orthorhombic BaZn2Si2O7 (#63), Hg_Zn, doped with 25% mercury by DD-r²SCANH → calculated largest spacing between adjacent energy levels near the Fermi level 6.251 eV, calculated HOMO-LUMO energy gap ΔEHL 6.251 eV
tetragonal LaYCu2O2Te2 (#99), I_Te (site 1 of 2), substitution level 1/8 by HSE06 → calculated largest spacing between adjacent energy levels near the Fermi level 1.310 eV, calculated HOMO-LUMO energy gap ΔEHL 0.000 eV
TlMnSbI6 (P312), neutral H interstitial, 27-atom cell by HSE06+SOC → calculated largest spacing between adjacent energy levels near the Fermi level 2.215 eV, calculated HOMO-LUMO energy gap ΔEHL 2.215 eV, net μ_spin per cell 14 μ_B, maximum local spin moment 4.540 μ_B, magnitude of the largest atomic orbital magnetic moment 0.017 μ_B
zinc silicate-V by TASK → calculated largest spacing between adjacent energy levels near the Fermi level 3.992 eV, calculated HOMO-LUMO energy gap ΔEHL 3.992 eV [expt.: Zn2SiO4 (willemite, R-3): band gap 5.4 eV]
Ba2BiNbO6 (R3), neutral Ba vacancy (site 2 of 2), 30-atom cell by r²SCAN → calculated largest spacing between adjacent energy levels near the Fermi level 2.573 eV, calculated HOMO-LUMO energy gap ΔEHL 0.000 eV [expt.: Ba2BiNbO6 (double perovskite, R-3): band gap 2.8 eV (film, 300 K, UV-vis-NIR absorption)]
monoclinic CdZnS2 (#8), neutral V_Cd (site 1 of 2), calculated in a cell of 32 atoms by HISS → calculated largest spacing between adjacent energy levels near the Fermi level 2.312 eV, calculated HOMO-LUMO energy gap ΔEHL 0.379 eV, net μ_spin per cell 2 μ_B, maximum local spin moment 0.537 μ_B
Cd3SSe2 (P31m), As substituting for Se (site 2 of 2), 1 in 12 by HSE06 → calculated largest spacing between adjacent energy levels near the Fermi level 1.409 eV, calculated HOMO-LUMO energy gap ΔEHL 0.000 eV
monoclinic La2NiGeO6 (#12), neutral Li_i, calculated in a cell of 30 atoms by r²SCANh (remark: not the ground state) → calculated largest spacing between adjacent energy levels near the Fermi level 2.727 eV, calculated HOMO-LUMO energy gap ΔEHL 0.000 eV, net μ_spin per cell 5 μ_B, maximum local spin moment 1.541 μ_B
CsRbAg2HfSe4 (P2), neutral Ag vacancy (site 1 of 2), 36-atom cell by mBEEF → calculated largest spacing between adjacent energy levels near the Fermi level 2.441 eV, calculated HOMO-LUMO energy gap ΔEHL 0.000 eV
tetragonal Cs3MnH5 (#140), Ba_Cs (8-fold site), substitution level 1/12 by r²SCAN → calculated largest spacing between adjacent energy levels near the Fermi level 1.999 eV, calculated HOMO-LUMO energy gap ΔEHL 0.124 eV
InGa5AlP7 (Imm2) by HSE06 → calculated largest spacing between adjacent energy levels near the Fermi level 2.103 eV, calculated HOMO-LUMO energy gap ΔEHL 2.103 eV
ilmenite-type zinc metastannate (#148), Te_Zn, substitution level 1/8 by HSE06 → calculated largest spacing between adjacent energy levels near the Fermi level 1.965 eV, calculated HOMO-LUMO energy gap ΔEHL 1.965 eV [expt.: undoped ZnSnO3 (R-3): optical gap 3.7 eV (at an unstated temperature, by optical absorption)]
cubic strontium gallium tantalate (#225) by r²SCAN+D3(BJ) → calculated largest spacing between adjacent energy levels near the Fermi level 4.534 eV, calculated HOMO-LUMO energy gap ΔEHL 4.534 eV
trigonal Mg3Pb3P2TeO14 (#150) by r²SCAN+rVV10 → calculated largest spacing between adjacent energy levels near the Fermi level 3.844 eV, calculated HOMO-LUMO energy gap ΔEHL 3.844 eV [expt.: band gap 4.96 eV (trigonal)]
ScBiSb2Te6 (Cm), neutral Sb vacancy (site 1 of 2), 30-atom cell by LDA (remark: doubtful: the moment doesn't fit the electron count, so bands are partly filled on this k-mesh) → calculated largest spacing between adjacent energy levels near the Fermi level 0.481 eV, calculated HOMO-LUMO energy gap ΔEHL 0.000 eV
rhombohedral Rb4PbBr6 (#167) by DD-RSH-CAM → calculated largest spacing between adjacent energy levels near the Fermi level 6.291 eV, calculated HOMO-LUMO energy gap ΔEHL 6.291 eV
GaAl6P3As4 (Imm2) by LDA → calculated largest spacing between adjacent energy levels near the Fermi level 1.351 eV, calculated HOMO-LUMO energy gap ΔEHL 1.351 eV
zinc-blende CdS (F-43m) by PBE0 → calculated largest spacing between adjacent energy levels near the Fermi level 2.759 eV, calculated HOMO-LUMO energy gap ΔEHL 2.759 eV [expt.: band gap 2.42 eV (sphalerite, 298 K)]
monoclinic In8PAs7 (#8), Sb_As (site 4 of 7), substitution level 1/21 by HISS+SOC → calculated largest spacing between adjacent energy levels near the Fermi level 0.498 eV, calculated HOMO-LUMO energy gap ΔEHL 0.498 eV
monoclinic ZnN2F2 (#12), Ga_Zn, substitution level 1/7 by HSE06+D3(BJ) → calculated largest spacing between adjacent energy levels near the Fermi level 6.686 eV, calculated HOMO-LUMO energy gap ΔEHL 0.000 eV
monoclinic MgPb2SnTe4 (#10), Al_Pb (site 1 of 2), substitution level 1/8 by HSE06 (remark: doubtful: a missing or small moment may come from starting with too little spin, or none) → calculated largest spacing between adjacent energy levels near the Fermi level 0.205 eV, calculated HOMO-LUMO energy gap ΔEHL 0.000 eV, net μ_spin per cell 0.000 μ_B, maximum local spin moment 0.000 μ_B
wurtz-stannite Ag2ZnSiS4, Ga_Si, substitution level 1/4 by PBEsol → calculated largest spacing between adjacent energy levels near the Fermi level 1.299 eV, calculated HOMO-LUMO energy gap ΔEHL 0.000 eV [expt.: undoped Ag2ZnSiS4 (monoclinic, Pc): band gap 3.28 eV (direct)]
rhombohedral zinc oxide (#160), N_O (site 3 of 4), doped with 6.25% nitrogen by HSE06 → calculated largest spacing between adjacent energy levels near the Fermi level 1.895 eV, calculated HOMO-LUMO energy gap ΔEHL 0.000 eV [expt.: undoped ZnO (phase not stated): band gap 3.2 eV (near room temperature)]
VNb4O12 (P1), Ti substituting for Nb (site 2 of 4), 1 in 8 by HSE06 → calculated largest spacing between adjacent energy levels near the Fermi level 2.643 eV, calculated HOMO-LUMO energy gap ΔEHL 2.643 eV, net μ_spin per cell 1 μ_B, maximum local spin moment 0.809 μ_B
Sc2InGaO6 (R3), neutral In vacancy, 40-atom cell by r²SCAN → calculated largest spacing between adjacent energy levels near the Fermi level 3.104 eV, calculated HOMO-LUMO energy gap ΔEHL 0.762 eV
zinc-blende CdTe (F-43m), Hf substituting for Cd, 1 in 16 by r²SCAN (remark: doubtful: the moment doesn't fit the electron count, so bands are partly filled on this k-mesh) → calculated largest spacing between adjacent energy levels near the Fermi level 1.313 eV, calculated HOMO-LUMO energy gap ΔEHL 0.000 eV [expt.: undoped CdTe (zinc blende, F-43m): band gap 1.5 eV]
tetragonal Al2SiS (#122), Zn_Al, substitution level 1/32 by r²SCAN0 (remark: doubtful) → calculated largest spacing between adjacent energy levels near the Fermi level 1.612 eV
orthorhombic Zn3SeTe2 (#25) by HSE06 → calculated largest spacing between adjacent energy levels near the Fermi level 1.895 eV, calculated HOMO-LUMO energy gap ΔEHL 1.895 eV
IrS2O8 (C2/m) by r²SCAN50 (remark: doubtful) → calculated largest spacing between adjacent energy levels near the Fermi level 5.080 eV
rhombohedral GaAl5N5P (#146) by GW (G₀W₀@HSE06) → calculated largest spacing between adjacent energy levels near the Fermi level 4.074 eV, calculated HOMO-LUMO energy gap ΔEHL 4.074 eV
monoclinic strontium dialuminate (#15), Pb_Al (site 1 of 2), substitution level 1/16 by GAM → calculated largest spacing between adjacent energy levels near the Fermi level 2.339 eV, calculated HOMO-LUMO energy gap ΔEHL 0.500 eV [expt.: SrAl4O7 (C2/c): optical gap 5.11 eV (powder, doped with 15% Dy3+, combustion synthesis, UV absorption)]
rhombohedral In2Al6As3Sb5 (#160), Ge_Sb (site 5 of 5), substitution level 1/15 by HSE06 → calculated largest spacing between adjacent energy levels near the Fermi level 0.730 eV, calculated HOMO-LUMO energy gap ΔEHL 0.000 eV